Computed values

GGA-PBE gives Ru₃PtPdSi₅ (P4mm) a cell volume per atom of 13.4 Å^3/atom. GGA-PBE predicts that Zr₆TiGeO₁₆ (C2) has a cell volume per atom of 11.3 Å^3/atom. GGA-PBEsol predicts that CoNi₃Si₈ (Cmmm) (+4.5% [010] uniaxial strain) has a cell volume per atom of 12.9 Å^3/atom. LDA predicts that orthorhombic NiSi (Pnma) has a cell volume per atom of 11.5 Å^3/atom. When NiSi (Pnma) is measured, the volume is 12.09 Å³/atom (diffraction). SevenNet-0 (machine-learned potential) gives TaNb3Se8 (P2/m) a cell volume per atom of 23.5 Å^3/atom. r²SCAN predicts that KAgBr₂ (P-3m1) has a cell volume per atom of 29.3 Å^3/atom. GGA-PBE predicts that Al₂CS (R3m) has a cell volume per atom of 15.9 Å^3/atom. GGA-PBE predicts that YbSi (Cmcm) (under biaxial strain of +3% in the (100) plane) has a cell volume per atom of 24.2 Å^3/atom. CHGNet 0.3.0 (machine-learned potential) predicts that stishovite (SiO₂) (9 GPa) has a cell volume per atom of 7.7 Å^3/atom. When SiO2 (P42/mnm) at ambient pressure is measured, the volume is 7.77 Å³/atom (300 K, diffraction). GGA-PBE predicts that ScGaN2 (P3m1) (at 5 GPa) has a cell volume per atom of 12.9 Å^3/atom. MACE-MPA-0+D3(BJ) (machine-learned potential) gives Y₂Sc₂AlN₅ (R-3m) a cell volume per atom of 11.9 Å^3/atom. r²SCAN predicts that L12 AuCu₃ (+2% [001] uniaxial strain) has a cell volume per atom of 13.1 Å^3/atom. Measurements on unstrained AuCu3 (Pm-3m) find a volume of 13.08 Å³/atom (diffraction). r²SCAN predicts that NaBaHfBiO6 (P4/nmm) has a cell volume per atom of 14.3 Å^3/atom. GGA-PBEsol gives SrGa₂HfO₆ (R32) a cell volume per atom of 11.0 Å^3/atom. PBE+D3(BJ) gives NbW₃Se₅Te₃ (Cm) a cell volume per atom of 21.7 Å^3/atom. r²SCAN predicts that ordered Ga₀.₂₅Al₀.₇₅S (I-42m) (5 GPa) has a cell volume per atom of 18.8 Å^3/atom. GGA-PBE predicts that Sr₂CdAlBi₄ (I-4m2) has a cell volume per atom of 31.6 Å^3/atom. SevenNet-0+D3(BJ) (machine-learned potential) predicts that SnSSe (P3m1) (under biaxial strain of +0.8% in the (0001) plane) has a cell volume per atom of 23.7 Å^3/atom. MACE-MPA-0 (machine-learned potential) gives Sr₂HfNbO₆ (P4/mmm) a cell volume per atom of 13.9 Å^3/atom. GGA-PBE gives Hf₂MoN₃ (Immm) (12 GPa) a cell volume per atom of 10.8 Å^3/atom. PET-MAD-S 1.6 (machine-learned potential) predicts that ordered Sn₀.₅Ge₂.₅N₄ (F-43m) (+1.6% [001] uniaxial strain) has a cell volume per atom of 10.5 Å^3/atom. GGA-PBE predicts that Sc₅FeSb₃ (P6₃/mcm) has a cell volume per atom of 21.2 Å^3/atom. vdW-DF-cx predicts that CoPt₃GeSi₃ (Pm) (under biaxial strain of +1% in the (010) plane) has a cell volume per atom of 14.7 Å^3/atom. GGA-PBE predicts that Fe₂OF₃ (Cmcm) (under biaxial strain of -1% in the (001) plane) (remark: not the ground state) has a cell volume per atom of 12.0 Å^3/atom.